Simulation summary

DFT (PBEsol) gives MgCrCl6 (R-3) a volume of 20.7 Å³ per atom. HSE06 hybrid DFT gives IrIn₆ (P4/mmm, no. 123) (-2% equibiaxial strain in (001)) a volume of 23.6 Å³ per atom. DFT (PBEsol) predicts that HfO2 (Pca21) (+1% uniaxial strain along [100]) has a volume of 11.1 Å³ per atom. When unstrained HfO2 (P21/c) is measured, the volume is 11.53 Å³/atom (diffraction). SCAN predicts that Pb₂GeSi₅ (P3m1, no. 156) has a volume of 24.9 Å³ per atom. r2SCAN+SOC gives BaCaAuAg (F4̄3m, no. 216) a volume of 28.6 Å³ per atom. BEEF-vdW gives Ba₃Sc₂Cu₂O₅S₂ (I4/mmm, no. 139) a volume of 17.2 Å³ per atom. PET-OMat-S (machine-learned potential) predicts that Pt₃RhCu₂Al₆ (I4mm, no. 107) (-2% equibiaxial strain in (001)) has a volume of 14.0 Å³ per atom. DFT-LDA predicts that Zn₂Ge₂P₂SbAs (P1, no. 1) (+1.6% equibiaxial strain in (001)) has a volume of 22.3 Å³ per atom. r2SCAN meta-GGA predicts that Ti2Rh (I4/mmm) (-1.2% biaxial strain in the (001) plane) has a volume of 15.0 Å³ per atom. MACE-MPA-0 (machine-learned potential) gives MgZn₅CdS₇ (Cm, no. 8) a volume of 21.4 Å³ per atom. r2SCAN meta-GGA gives HfSn2GeO8 (Pmmm) a volume of 11.6 Å³ per atom. r2SCAN meta-GGA predicts that Cs₄Na₄PoTe₃ (I4mm, no. 107) has a volume of 41.3 Å³ per atom. PET-OMAD-S (machine-learned potential) gives TiSi6C7 (R3m) a volume of 10.7 Å³ per atom. vdW-DF3-opt1 gives MgY₂Ag (P4/mmm, no. 123) a volume of 24.5 Å³ per atom. MACE-MPA-0 (machine-learned potential) predicts that HfTi3N2 (Imma) has a volume of 13.2 Å³ per atom. PET-OMAD-S (machine-learned potential) gives HfGe (Cmcm) a volume of 17.9 Å³ per atom. HSE06 hybrid DFT predicts that Li₂LaGaO₄ (I4̄2m, no. 121) has a volume of 11.5 Å³ per atom. TM predicts that ScGaN₂ (R3̄m, no. 166) ([0001] axis strained uniaxially by -2%) has a volume of 10.3 Å³ per atom. DFT (PBEsol) predicts that Mg₃NSb (Pm3̄m, no. 221) has a volume of 16.3 Å³ per atom. HISS predicts that Pt₂CoAl₃ (P4/mmm, no. 123) ([110] axis strained uniaxially by +1.5%) has a volume of 13.2 Å³ per atom. DFT (PBEsol) gives Pt₂Ag (P3̄m1, no. 164) a volume of 15.4 Å³ per atom. r2SCAN+SOC predicts that Hf₂Nb₂In (I4/mmm, no. 139) has a volume of 20.2 Å³ per atom. r2SCAN meta-GGA predicts that NaLi2BiBr6 (R-3) (+1.5% biaxial strain in the (0001) plane) has a volume of 29.8 Å³ per atom. DFT (PBEsol) gives Sr3CaSn2O8 (Pm) a volume of 14.2 Å³ per atom.